Task: estimate the r2SCAN+U+rVV10 result for RbLiFe2I8 [P-3].
Answer: volume 38.3 Å³/atom

Task: estimate the r²SCAN result for Sc12Ni6Pt [Im-3].
Answer: volume 18.5 Å³/atom

Task: estimate the r²SCAN result for CrP [P-6m2].
Answer: volume 12.1 Å³/atom
As measured, CrP (Pnma) has a volume of 12.47 Å³/atom (diffraction).

Q: What does r²SCAN give for Sc4Rh2Zn [R-3m]?
A: The volume is 19.0 Å³/atom.

Task: estimate the r²SCAN result for YPt2AlSi [P4/nmm].
Answer: volume 17.7 Å³/atom

Q: What does r²SCAN give for MgSc2SnO6 [R3]?
A: The volume is 11.5 Å³/atom.

Q: What does r²SCAN give for La2Pd5Ag [I4/mmm]?
A: The volume is 19.0 Å³/atom.

Q: What does r²SCAN give for MgAlB4 [P6/mmm]?
A: The volume is 8.9 Å³/atom.

Q: What does r²SCAN give for Mg2Cu7Al12 [P-6]?
A: The volume is 14.9 Å³/atom.

Task: estimate the r²SCAN result for La6Ti3O5Se9 [C2/m].
Answer: volume 21.2 Å³/atom

Q: What does r²SCAN give for TiNbAlN [P-6m2]?
A: The volume is 13.6 Å³/atom.

Q: What does r2SCAN+U give for ludwigite-type MgFe2O2(BO3)?
A: The volume is 9.8 Å³/atom.